Simulation summary

formula  space group  case  functional  remark  result  lab value
Sc₅As₄Se  I4/m, #87  spin-orbit: if heavy  phonons alone in r2SCAN, at 300 K  -  phonon-limited resistivity at 300 K in r2SCAN, with any correction for spin-orbit coupling 16.78 μΩ cm; mean free path of electrons at 300 K in r2SCAN, with any correction for spin-orbit coupling 16.5 nm  -
Mg₂CdAs₂  I4₁/acd, #142  -  harmonic phonons in HSE06 (as a correction to r2SCAN's)  -  lowest optical phonon at Γ (negative if imaginary) by HSE06 46 cm⁻¹; highest phonon at Γ without the LO shift by HSE06 335 cm⁻¹; most imaginary phonon (negative, or 0 if there is none) by HSE06 0 cm⁻¹; top of the phonon spectrum by HSE06 335 cm⁻¹; mean phonon frequency by HSE06 167 cm⁻¹; ratio of the lowest phonon gap's upper edge to its lower (1 if there is no gap) by HSE06 1.06  -
AgAuZn2  Fm-3m  -  anisotropic Eliashberg theory in r2SCAN  -  superconducting temperature by anisotropic Eliashberg theory in r2SCAN 0.4 K  -
La₅Ru₄As₂P₂O₆  I4/mmm, #139  -  r²SCAN  -  density 6.87 g/cm³; cohesive energy 6.29 eV/atom; states at Fermi level 0.259 per eV per atom  -
Hg2GeTe4  P212121  -  G0W0 with spin-orbit coupling  -  calculated band gap 0.58 eV  Hg2GeTe4 (I-4): band gap 0.4 eV (polycrystal, Goldsmid-Sharp estimate from the measured Seebeck maximum)
TeO₂  P3₂21, #154  -  HSE  -  calculated least direct gap 3.85 eV  TeO2 (alpha-TeO2 (paratellurite), P41212): smallest direct gap 3.79 eV (powder, diffuse reflectance spectroscopy)
Li₃Nb₃MoRu₄Ge₄  R3m, #160  temperature: 300  Boltzmann equation in r2SCAN  -  mean lattice thermal conductivity in r2SCAN at 300 K 18.1 W/(m K); lattice thermal conductivity in its worst direction at 300 K by the Boltzmann equation in r2SCAN 14.63 W/(m K); ratio of the best direction's lattice thermal conductivity to the worst's at 300 K by the Boltzmann equation in r2SCAN 1.35; mean width of the phonons, as a share of their frequency, at 300 K by the Boltzmann equation in r2SCAN 0.31 %; share of the lattice thermal conductivity that is tunnelling between modes at 300 K by the Boltzmann equation in r2SCAN 1.17 %  -
Sc₃P₂Te  P6₃/mmc, #194  -  r2SCAN+rVV10  -  volume 20.6 Å³ per atom  -
Lu2SiPO6N  Cm  -  HSE  -  volume 12.2 Å³ per atom  -
NaC6  Pmmm  -  r²SCAN  -  formation energy 0.03 eV per atom  -
Nb₅MoSnTe  Pmm2, #25  -  r2SCAN+rVV10  -  formation energy -0.26 eV per atom  -
MgMn(CN₂)₂  R3̄m, #166  -  r²SCAN  -  density 2.97 g/cm³; energy above competing phases 7 meV/atom; cohesive energy 5.44 eV/atom  -
InSb₃O₆  P2₁, #4  -  r2SCAN+rVV10  -  bulk modulus 31 GPa  -
AlSCl  P2₁3, #198  -  r²SCAN  -  shear modulus 7 GPa; Young's modulus 15 GPa  -
Ti5N2  C2/c  (510) surface  r²SCAN  -  work function 4.12 eV  -
Y2ZnGaSiAsO2  R3m  -  r2SCAN+rVV10  -  density 5.37 g/cm³; energy above competing phases 122 meV/atom; cohesive energy 5.26 eV/atom  -
Ta₃SiO₆  R3̄, #148  -  r2SCANh, of the electrons alone, at long wavelengths  -  birefringence 0.169; refractive index 2.470  -
Cs₃KHf₂O₆  P6₃/mcm, #193  -  r²SCAN  -  volume 17.7 Å³ per atom  -
AgZn₂InTe₄  I4̄2m, #121  wavelength: 248  HSE06 with independent particles  -  absorption coefficient at 248 nm on HSE06's bands 97.34 per μm; electronic permittivity by independent particles on HSE06's bands 7.56  -
BaSrScTaO6  I-4  -  r2SCAN, of the electrons alone, at long wavelengths  -  birefringence 0.010; refractive index 2.104  -
Mg₂AlTi₉N₁₂  P2/m, #10  -  r2SCAN, for the best-conducting or the mean polarisation  above a zero of ε1 at 2.32 eV that is too damped to count  energy of the lowest plasmon for the best-conducting or the mean polarisation 19.83 eV  -
CuPdO2  Pmmm  -  Meep, on r2SCAN+U  -  wire-grid extinction ratio at 365 nm 6.8 dB; wire-grid transmittance at 365 nm 80 %  -
Co₂NiGe₆  P3̄m1, #164  -  r²SCAN  -  volume 14.8 Å³ per atom  -
MnFeN₂(100) surface  P4̄m2, #115  -  r²SCAN  -  surface energy 1.49 J/m²  -
La4O2NTe2F  C222  gap: HSE06, wavelength: 193, period: 100, width: 30, height: 150  Meep, on r2SCAN with the gap of HSE06  -  wire-grid extinction ratio at 193 nm 27.5 dB; wire-grid transmittance at 193 nm 28 %  -
BeCd2ZnAs8  C222  -  r2SCAN+rVV10  -  shear modulus 29 GPa; Young's modulus 74 GPa  -
AlGeP  P3m1, #156  -  r²SCAN  -  bulk modulus 83 GPa  -
PtSi₂  Fm3̄m, #225  -  r²SCAN  -  volume 16.0 Å³ per atom  -
LiHf₂N₃  Immm, #71  -  r2SCAN, at 300 K with vibrations  -  volume at 300 K with vibrations by r2SCAN 11.45 Å³ per atom  -
CaSiTeO₆  P312, #149  wavelength: 193, thickness: 2000, diameter: 80, bias: 5, gap: HSE06, bands: semilocal  a photodiode's simulation (drift-diffusion, with HSE06's gap and AMSET on r2SCAN's bands)  -  photodiode bandwidth 4.21 GHz; quantum efficiency at 193 nm 100 %; bandwidth-efficiency product 4.21 GHz; saturation current density 320.6 A/cm²  -
CuInTeS  I2₁2₁2₁, #24  -  r2SCAN+rVV10  -  net magnetic moment 0.00 μB per atom  -
Ta₈MoGa₂Ge(191) surface  Cccm, #66  -  r²SCAN  -  work function 3.99 eV  -